Calculated properties

According to r2SCAN+rVV10, the O4Ti3 (1 1 0) surface [Pm-3m, cubic] has a surface formation energy of 1.44 J/m².
At the hybrid DFT (HSE06) level, α-Al2S3 [P61] shows a calculated direct band gap of 4.03 eV. Measurements on it find a band gap of 4.1 eV.
At the r2SCAN+rVV10 level, KS5Y3 [Cmcm, orthorhombic] shows a heat of formation of -2.27 eV/atom.
At the DFT (r2SCAN) level, AlAsO4 [P2/c, monoclinic] shows a V/N of 8.8 Å³/atom. Experiment gives AlAsO4 (P3121) a volume of 13.66 Å³/atom (diffraction).
At the DFT (r2SCAN) level, NiSi2Y [Cmcm, orthorhombic] shows a calculated Eg of 0.00 eV.
At the HSE06+D3 level, Cd4ClHS4 [P21/m, monoclinic] shows a heat of formation of -0.72 eV/atom.
At the DFT (r2SCAN) level, Al3MoNbSi3Ti [Fdd2, orthorhombic] shows a modulus of rigidity (G) of 100 GPa and a Young's modulus E of 248 GPa.
At the DFT (r2SCAN) level, Sc6Al4B9 [P3m1] shows a volumetric mass density of 3.38 g/cm3, an energy relative to competing phases of 65 meV atom⁻¹, a cohesive energy Ec of 5.68 eV/atom and a DOS at EF of 0.33 per eV per atom.